Compound  Space group  Case  Method  Remark  Result  measured
Hf2InC MAX phase  P63/mmc  -  BEEF-vdW  -  atomic volume 18 Å3/atom  -
TmPO4  I41/amd  -  LAK  -  incompressibility 164 GPa  bulk modulus = 135 GPa (zircon, high-pressure powder XRD)
perovskite TbScO3  -  on the r2SCAN structure  LC-ωPBE  4f levels left out  theoretical minimum direct energy gap 11.94 eV  TbScO3 (Pnma): band gap = 5.61 eV (film, ellipsometry)
CuSiO3·H2O  R-3  -  DFT (r2SCAN)  -  isotropic shear modulus 43.7 GPa; polycrystalline Young's modulus E 114 GPa; isotropic Poisson ratio ν 0.309; stiffness matrix element C11 159 GPa; stiffness matrix element C12 74.5 GPa; stiffness matrix element C13 63.2 GPa  -
chalcopyrite AgGaS2  I-42d  -  RPBE  -  isotropic shear modulus 20.6 GPa; polycrystalline Young's modulus E 54.5 GPa; isotropic Poisson ratio ν 0.323; stiffness matrix element C11 71.3 GPa; stiffness matrix element C12 41.7 GPa; stiffness matrix element C13 42.8 GPa  shear modulus = 19 GPa, Young's modulus = 52 GPa, Poisson's ratio = 0.37, C11 = 87.9 GPa (chalcopyrite, Brillouin scattering), C12 = 58.4 GPa (chalcopyrite, Brillouin scattering), C13 = 59.2 GPa (chalcopyrite, Brillouin scattering)
SmTe  Fm-3m, no. 225  -  DFT (r2SCAN)  for a trivalent lanthanide  isotropic Poisson ratio ν 0.332; stiffness matrix element C12 14.7 GPa; stiffness matrix element C13 14.7 GPa  -
α-Na2B4O7  -  -  AM05  -  a-axis lattice constant 6.601 Å; lattice constant b 8.756 Å; cell parameter along the c axis 10.633 Å; interaxial angle alpha 93.36 °; lattice parameter β 94.21 °; interaxial angle gamma 90.92 °  -
hambergite (Be2(BO3)(OH))  -  -  BLYP  -  total (electronic + ionic) dielectric constant 5  -
Ni3S4  Fd-3m  -  OFR2  -  atomic volume 15 Å3/atom  volume = 15.10 Å³/atom (diffraction)
Ba2Cu3O4Cl2  I4/mmm  -  r2SCANh  -  θ_Debye 303 K  -
Bi2O2Se  I4/mmm, no. 139  -  revPBE  -  ε_inf 12.6  electronic permittivity = 13.3 (single crystal, in the basal plane, infrared reflectivity fit)
CoTiO3  R-3  -  vdW-DF3-opt2  the same as without the splitting, since it is a metal in vdW-DF3-opt2  highest Γ-point phonon frequency including LO-TO splitting 646 cm^-1  -
EuTiO3  Pm-3m, no. 221  -  PBE0  -  a-axis lattice constant 3.895 Å  a = 3.897 Å (perovskite, cubic or pseudocubic cell)
AuCu3-type UAl3  -  -  MS2  in its own antiferromagnetic order  magnetic moment 0.0 μ_B/atom  -
HgF  I4/mmm, no. 139  -  B3LYP  -  a-axis lattice constant 3.925 Å; cell parameter along the c axis 10.912 Å  a = 3.66, c = 10.9 Å (diffraction)
NaBa4Sb3O12  Im-3m  -  revPBE+D3  -  atomic volume 14 Å3/atom  volume = 14.18 Å³/atom (298 K, diffraction)
WAl4  Cm, no. 8  -  DFT (r2SCAN)  -  a-axis lattice constant 5.244 Å; lattice constant b 17.699 Å; cell parameter along the c axis 5.206 Å; lattice parameter β 99.88 °  -
Tb4GaSbS9  Aea2, no. 41  -  HSE06+D3  4f levels left out  theoretical energy gap 3.0 eV  band gap = 2.44 eV (orthorhombic)
YCl3  C2/m  -  r2SCAN+D3  -  a-axis lattice constant 6.870 Å; lattice constant b 11.852 Å; cell parameter along the c axis 6.371 Å; lattice parameter β 110.88 °  a = 6.92, b = 11.94, c = 6.44 Å (diffraction, on the paper's own axes)
CoTa2O6  P42/mnm, no. 136  -  r2SCAN+U, corrected for spin-orbit coupling  -  formation energy from the elements -2.8 eV/atom  -
Y5Pb3  P63/mcm  -  revPBE+D3  -  formation energy from the elements -0.6 eV/atom  formation enthalpy = -519 kJ/mol (give or take 0.037, by direct synthesis calorimetry)
NaYbS2  R-3m, no. 166  -  revPBE  -  a-axis lattice constant 4.006 Å; cell parameter along the c axis 20.205 Å  a = 3.91, c = 20 Å (diffraction)
full-Heusler Co2MnSi  -  -  hybrid DFT (HSE06)  -  local spin moment on Co 1.11 Bohr magnetons; local spin moment on Mn 3.42 Bohr magnetons  ordered moment = 0.75 μB (Heusler, for Co), ordered moment = 3.6 μB (L21, for Mn)
cubic SrCl2  -  -  PET-MAD (a learned potential that was trained on r2SCAN), at its own relaxed structure and not DFT's  -  atomic volume 28 Å3/atom  volume = 28.30 Å³/atom (diffraction)